Computed values

orthorhombic platinum monogermanide, -1% uniaxial strain along [010]; PBEsol; density of states within about 0.2 eV of the Fermi energy: 0.242 states/eV per atom; strain energy: 0.365 meV atom⁻¹; uniaxial stress (+ tensile, − compressive): -0.969 GPa
LaCu₂ (space group P6/mmm); PBE; density of states within about 0.2 eV of the Fermi energy: 0.609 states/eV per atom; mean magnitude of the group velocity on the Fermi surface: 5.429 10⁵ m/s
NiFe (space group R3̄m), +1% uniaxial strain along [0001], other dimensions held; PBEsol; density of states within about 0.2 eV of the Fermi energy: 0.887 states/eV per atom; mean magnitude of the group velocity on the Fermi surface: 3.567 10⁵ m/s; spin polarization ratio near the Fermi energy: -48.86 %; largest single-site spin moment (m_max): 2.447 μB; strain energy: 1.170 meV atom⁻¹; uniaxial stress (+ tensile, − compressive): 4.072 GPa [observed: unstrained Fe0.5Ni0.5 (alloy, Fm-3m): ordered moment = 2.6 μB (for Fe, neutron diffraction and magnetometry)]
romarchite (tin monoxide), -0.8% biaxial strain in the (100) plane; LDA; density of states within about 0.2 eV of the Fermi energy: 0.034 states/eV per atom; strain energy: 0.344 meV atom⁻¹; average in-plane normal stress (+ tensile, − compressive): -0.367 GPa
Cr₃Pb (space group Pm3̄n), on the lattice of Cr3Ga; PBEsol; density of states within about 0.2 eV of the Fermi energy: 0.851 states/eV per atom; largest single-site spin moment (m_max): 0.000 μB
Nb2S3Se (space group P3m1), +1% biaxial strain in the (0001) plane; PBE+D3(BJ); density of states within about 0.2 eV of the Fermi energy: 0.900 states/eV per atom; strain energy: 2.409 meV atom⁻¹; average in-plane normal stress (+ tensile, − compressive): 2.152 GPa
Pt₂AgCu₅ (space group Cmmm), -0.75% biaxial strain in the (010) plane; PBEsol (remark: doubtful); density of states within about 0.2 eV of the Fermi energy: 0.380 states/eV per atom
CGeSi₄ (space group Imm2), -3% uniaxial strain along [100]; GFN1-xTB (tight binding); density of states within about 0.2 eV of the Fermi energy: 0.065 states/eV per atom; strain energy: 8.635 meV atom⁻¹; uniaxial stress (+ tensile, − compressive): -4.995 GPa
Pt₂CuAl (space group P4/mmm), -1.5% uniaxial strain along [110]; LDA; density of states within about 0.2 eV of the Fermi energy: 0.187 states/eV per atom; mean magnitude of the group velocity on the Fermi surface: 5.778 10⁵ m/s; strain energy: 2.976 meV atom⁻¹
Cu₃Zn₃P₄ (space group P4̄3m); TPSS; density of states within about 0.2 eV of the Fermi energy: 0.405 states/eV per atom
PbMn2GeO6 (space group P4mm); LDA (remark: doubtful); density of states within about 0.2 eV of the Fermi energy: 0.166 states/eV per atom; spin polarization ratio near the Fermi energy: 79.82 %
palladium; PBE; density of states within about 0.2 eV of the Fermi energy: 2.257 states/eV per atom; mean magnitude of the group velocity on the Fermi surface: 2.737 10⁵ m/s; polycrystalline shear modulus in the Voigt-Reuss-Hill approximation: 44.30 GPa; polycrystalline Young's modulus (Hill): 122.4 GPa; second-order elastic constant C11: 204.5 GPa; second-order elastic constant C12: 154.9 GPa [observed: shear modulus = 43 GPa (polycrystal), Young's modulus = 121 GPa (isotropic mean value), C11 = 227.1 GPa (single crystal, 300 K), C12 = 173.5 GPa (single crystal)]
niobium nitride (space group P6₃/mmc), on the lattice of ZrN; LDA; density of states within about 0.2 eV of the Fermi energy: 0.347 states/eV per atom
Sr₂NbWO₆ (space group P4/m), at 8 GPa; r2SCAN; density of states within about 0.2 eV of the Fermi energy: 0.234 states/eV per atom
Ta2VC3 (space group Immm), +2.4% biaxial strain in the (100) plane, other dimensions held; rVV10; density of states within about 0.2 eV of the Fermi energy: 0.465 states/eV per atom
Sr₂TiMoO₆ (space group P4/mmm); PBE+U; density of states within about 0.2 eV of the Fermi energy: 0.216 states/eV per atom
Zr2NbCN2 (space group I4mm); r2SCAN; density of states within about 0.2 eV of the Fermi energy: 0.296 states/eV per atom
Zr4CN3 (space group R-3m), +2.4% biaxial strain in the (0001) plane; PW91; density of states within about 0.2 eV of the Fermi energy: 0.305 states/eV per atom
Fe3Ni (space group Fm-3m), at 12 GPa; PBEsol (remark: doubtful); density of states within about 0.2 eV of the Fermi energy: 1.300 states/eV per atom
ZrTa₃AlC₅ (space group R3m), -2.25% uniaxial strain along [0001]; LAK; density of states within about 0.2 eV of the Fermi energy: 0.196 states/eV per atom
fluorite-type cobalt disilicide (space group Fm3̄m), -1.5% biaxial strain in the (111) plane, other dimensions held; LDA; density of states within about 0.2 eV of the Fermi energy: 0.328 states/eV per atom; mean magnitude of the group velocity on the Fermi surface: 7.729 10⁵ m/s; strain energy: 8.514 meV atom⁻¹; average in-plane normal stress (+ tensile, − compressive): -7.661 GPa
Mo₃TiN₄ (space group R3̄m), on the lattice of Zr3TiN4; LAK; density of states within about 0.2 eV of the Fermi energy: 0.730 states/eV per atom
In2PSb (space group P3m1); PBEsol (remark: doubtful); density of states within about 0.2 eV of the Fermi energy: 0.057 states/eV per atom
cubic lanthanum titanium trioxide; r2SCAN; density of states within about 0.2 eV of the Fermi energy: 0.412 states/eV per atom